Calculated properties

orthorhombic Cu1 K1 Te3 Zr1 (Cmcm, orthorhombic) by DFT-PBE -> average volume per atom 30.4 Å^3/atom
monoclinic B5 Ir3 Na2 (C2, monoclinic) by DFT-PBE -> average volume per atom 14.1 Å^3/atom
monoclinic MgSO3·5H2O (Cm, monoclinic) by r²SCAN+rVV10 -> average volume per atom 9.5 Å^3/atom
tetragonal I1 Te2 Tl5 (I4/mcm, tetragonal) by r²SCAN+rVV10 -> average volume per atom 34.3 Å^3/atom
orthorhombic F23 Mn12 (Cmmm, orthorhombic) by r²SCAN+U+rVV10 -> average volume per atom 13.3 Å^3/atom
tetragonal Li6 S2 Te1 (I4/mmm, tetragonal) by HSEsol -> average volume per atom 17.2 Å^3/atom
Y2PtSn (Pmn21) by DFT-r2SCAN -> average volume per atom 25.0 Å^3/atom
monoclinic C3 Li2 Mg3 N12 (C2/m, monoclinic) by r²SCAN+rVV10 -> average volume per atom 10.6 Å^3/atom
orthorhombic Ce1 O8 Th3 (Cmmm, orthorhombic) by DFT-r2SCAN -> average volume per atom 14.3 Å^3/atom
rhombohedral Fe1 Ni1 Sb2 Ti2 (R3m, rhombohedral), spin-paired calculation by DFT-PBE -> average volume per atom 17.3 Å^3/atom
LiBaInSb2 (I-4m2), no spin by DFT-r2SCAN -> average volume per atom 30.3 Å^3/atom
KMnHCl2 (P4/mmm) by r²SCAN+rVV10 -> average volume per atom 19.8 Å^3/atom
triclinic Cl12 Fe3 Rb5 (P1, triclinic) by r²SCAN+U+rVV10 -> average volume per atom 29.4 Å^3/atom
orthorhombic Al4 Ni1 Sc1 (Cmcm, orthorhombic) by DFT-r2SCAN -> average volume per atom 16.0 Å^3/atom
cubic Ca2 Hg1 Pb1 (Fm-3m, cubic) by DFT-r2SCAN -> average volume per atom 28.5 Å^3/atom
cubic Al1 C1 Mn3 (Pm-3m, cubic) by DFT-PBE -> average volume per atom 11.0 Å^3/atom
monoclinic Lu1 Na1 O6 Si2 (C2/c, monoclinic) by DFT-PBE -> average volume per atom 12.6 Å^3/atom
rhombohedral As3 Hf2 Li2 (R-3m, rhombohedral) by DFT-r2SCAN -> average volume per atom 18.6 Å^3/atom
ZrCrB4 (Cmmm) by DFT-PBE -> average volume per atom 9.0 Å^3/atom
tetragonal Ac1 Ba1 O4 Sb1 (I4mm, tetragonal) by DFT-r2SCAN -> average volume per atom 19.2 Å^3/atom
TlMnCl3 (Pnma) by r²SCAN+U -> average volume per atom 25.5 Å^3/atom
YPdB4 (Cmmm) by DFT-PBE -> average volume per atom 10.6 Å^3/atom
orthorhombic Ge2 N3 Na1 (Imm2, orthorhombic) by DFT-r2SCAN -> average volume per atom 12.2 Å^3/atom
monoclinic iodine(I) chloride (ICl) (P2_1/c, monoclinic) by r²SCAN+D4 -> average volume per atom 34.9 Å^3/atom [experiment: volume = 35.72 Å³/atom (diffraction)]